Calculated properties

PBEsol+D3(BJ) predicts that a two-dimensional (2D) nanosheet of tetragonal Ge2CO2 [I-4m2, No. 119] (3 layers) has an EA of 5.89 eV.

BLYP+D3 predicts that the (010) surface plane of orthorhombic InGaAlP3 [Imm2, No. 44] (7.9 Å film) has an EA of 3.62 eV.

PBE gives the (10-10) surface plane of hexagonal Li3Bi [P6_3/mmc, No. 194] (8.3 Å film) an EA of 3.52 eV.

LDA predicts that the (010) surface plane of monoclinic ordered BiSbSe1.5Te1.5 [C2/m, No. 12] (6.3 Å film) has an EA of 4.66 eV.

LDA predicts that the (010) surface plane of monoclinic ordered Hf0.5Zr0.5O2 [Pc, No. 7] (5.0 Å film) has an EA of 4.03 eV.

r²SCAN+rVV10 gives a two-dimensional (2D) nanosheet of 3R-MoSe2 (3 layers) (remark: doubtful) an EA of 4.20 eV.

PBE gives the (010) surface plane of orthorhombic ordered GaAs0.8Sb0.2 [Imm2, No. 44] (10.2 Å film) an EA of 4.18 eV.

PBE0 gives the (001) surface plane of monoclinic Ca2VN3 [C2/c, No. 15] (11.5 Å film) an EA of 2.01 eV.

PBEsol predicts that the (001) surface plane of tetragonal LaNbO4 (5.7 Å film) has an EA of 2.63 eV.

HSEsol gives the (11-20) surface plane of trigonal InGaAlAs3 [P3m1, No. 156] (6.2 Å film) an EA of 4.70 eV.

HSE06 gives the (001) surface plane of pyrite-type RuS2 [Pa-3, No. 205] (8.4 Å film) an EA of 3.74 eV.

LDA predicts that the (010) surface of SnHfS3 [Pnma] (7.4 Å film) has an EA of 4.63 eV.

PW91 predicts that a (001)-oriented slab of TeO2 (about 9 Å thick, with Se for the outermost Te) has an EA of 3.79 eV.

LDA predicts that the (110) surface plane of zincblende GaSb (8.6 Å film) has an EA of 4.25 eV. In the lab, it shows an electron affinity of 4.06 eV (single crystal, (110) face, photoelectric threshold minus gap).

r2SCAN gives the (11-20) surface plane of hexagonal RbScO2 [P6_3/mmc, No. 194] (6.6 Å film) an EA of 0.60 eV.

r²SCAN+rVV10 predicts that the (11-20) surface plane of trigonal AlBN2 [P3m1, No. 156] (5.7 Å film) has an EA of 2.55 eV.

PBE predicts that the (110) surface plane of zincblende GaN (6.4 Å film) has an EA of 4.11 eV. Measurements on GaN (P63mc) find an electron affinity of 4.1 eV (n-type).

PBE0@PBE predicts that the (010) surface plane of monoclinic ordered In0.5Ga0.5N [Cm, No. 8] (6.7 Å film) has an EA of 4.07 eV.

PBEsol predicts that the (11-20) surface plane of rhombohedral ordered Ga0.6Al0.4P [R3m, No. 160] (5.8 Å film) has an EA of 5.16 eV.

PBE gives a S_Se (q = 0) center in a sheet of WSSe (36-atom cell) (remark: doubtful) an EA of 3.93 eV.

LDA gives a two-dimensional (2D) nanosheet of rhombohedral Tl2O [R-3m, No. 166] (1 layer) an EA of 4.31 eV.

PBEsol gives the (11-20) surface of CaZnO2 [R-3m] (4.8 Å film) an EA of 2.96 eV.

PBE gives the (11-20) surface plane of rhombohedral Sr2NF [R-3m, No. 166] (5.7 Å film) an EA of 2.38 eV.

r2SCAN predicts that the (100) surface of IrCoGeSi [P21] (4.6 Å film) has an EA of 4.82 eV.

PBE+D3 predicts that the (10-10) surface plane of rhombohedral InAlS3 [R-3, No. 148] (3.7 Å film) has an EA of 4.48 eV.

LDA predicts that the (10-10) surface plane of hexagonal CdTe [P6_3mc, No. 186] (3.9 Å film) has an EA of 3.75 eV. Measurements on CdTe (F-43m) find an electron affinity of 4.28 eV.

HSEsol gives the (001) surface plane of monoclinic ordered Hf0.5Ti0.5O2 [P2/c, No. 13] (7.6 Å film) an EA of 3.30 eV.

r2SCAN gives a two-dimensional (2D) nanosheet of ordered GeS0.5Se0.5 an EA of 3.18 eV.

HSE06@PBE predicts that the (11-20) surface plane of trigonal K2PtC2 [P-3m1, No. 164] (7.8 Å film) has an EA of 2.20 eV.

revPBE+D3(BJ) gives the (11-20) surface plane of rhombohedral CuGaPCl [R3m, No. 160] (7.7 Å film) an EA of 3.31 eV.

PBE gives the (010) surface plane of monoclinic Al6P4SbAs [Cm, No. 8] (11.9 Å film) an EA of 4.35 eV.

PBE predicts that the (10-10) surface of MgZnO2 [R-3m] (4.4 Å film) has an EA of 3.28 eV.